DFT results

DFT (r2SCAN) run on OReSc₃ (C2/m, no. 12) finished: bulk modulus = 132 GPa
r2SCAN+rVV10 run on La₃S₆Sb (P2₁, no. 4) finished: bulk modulus = 45 GPa
DFT (r2SCAN) run on scheelite-type YAsO4 (I41/a) finished: bulk modulus = 159 GPa; vs experimental value: bulk modulus 149 GPa (powder, 295 K, synchrotron XRD in a diamond-anvil cell)
DFT (r2SCAN) run on YMgCo2Ni2 (Imm2) finished: bulk modulus = 122 GPa
r2SCAN+rVV10 run on Nd₇Se₈ (Fm3̄m, no. 225) finished: bulk modulus = 69 GPa
DFT (r2SCAN) run on Lu₃Ni₆Si₂ (Im3̄m, no. 229) finished: bulk modulus = 140 GPa
DFT (r2SCAN) run on Ca4PtCu3 (Pmm2) finished: bulk modulus = 46 GPa
DFT (PBEsol) run on CO₃Zr₈ (C2/m, no. 12) finished: bulk modulus = 160 GPa
r2SCAN+U run on GeMgNiO₄ (Pnma, no. 62) finished: bulk modulus = 134 GPa
DFT (PBEsol) run on BaGe₂Rh₃ (Imma, no. 74) finished: bulk modulus = 138 GPa
DFT (r2SCAN) run on Cu₂SeSnTe₃Zn (Cm, no. 8) finished: bulk modulus = 54 GPa
DFT (r2SCAN) run on IrNbNi₂ (Cmcm, no. 63) finished: bulk modulus = 261 GPa
DFT (r2SCAN) run on Sc3Ru3SiP2 (P-62m) finished: bulk modulus = 182 GPa
DFT (r2SCAN) run on InPt (P6₃/mmc, no. 194) finished: bulk modulus = 130 GPa
DFT (LDA) run on BaPdZn (P6₃/mmc, no. 194) finished: bulk modulus = 56 GPa
DFT (PBEsol) run on NbNi₂Se₃ (P2₁/m, no. 11) finished: bulk modulus = 33 GPa